1. SbO5P (#15): hybrid DFT (HSE06) calculated smallest direct band-gap energy Eg,dir 4.94 eV
2. AlInLiSi2N5 (#4): hybrid DFT (HSE06) calculated smallest direct band-gap energy Eg,dir 4.79 eV, crystallographic density Dx 4.28 g cm⁻³, energy above the lowest-energy combination of other phases 34 meV per atom
3. GeMo2N4 (Pnnm): DFT (r2SCAN) net magnetization 0.00 μB/atom
4. HfMnLaO5 (#33): r2SCAN+U net magnetization 0.00 μB/atom
5. MgCuZn3 (R-3m): DFT (r2SCAN) volume per atom 14.8 Å³ per atom
6. WRuO6 (#83): r2SCAN+rVV10 volume per atom 12.6 Å³ per atom
7. Y2Sr3Sb4 (#11): DFT (r2SCAN) crystallographic density Dx 4.92 g cm⁻³, energy above the lowest-energy combination of other phases 69 meV per atom, cohesive energy 3.90 eV per atom, N(EF) 0.09 per eV per atom
8. Pd2NiCo (#139): PBEsol+DMFT at 600 K with a fixed double counting magnetic-ion PDOS normalized to the total DOS at the poorer DMFT gap edge (0 when the gap is absent or determined by a wide band) 0.00 %, DMFT average long-lived local moment per Co atom 1.84 Bohr magnetons
9. BiGdO3 (#157): DFT (r2SCAN) (remark: the magnetic order is undecided) largest local moment 6.89 Bohr magnetons, magnetisation μ0M 0.36 T, lowest energy among non-FM spin configurations, referenced to FM -2 meV per magnetic atom
10. V2Nb3Ge (#15): DFT (r2SCAN) ΔEf -0.26 eV per atom
11. YMn3Co2 (Cmmm): DFT (r2SCAN) bulk modulus B0 95 GPa
12. rock-salt YSb (#225): r2SCAN+rVV10 volume per atom 29.6 Å³ per atom; vs experimental value: volume = 29.28 Å³/atom (diffraction)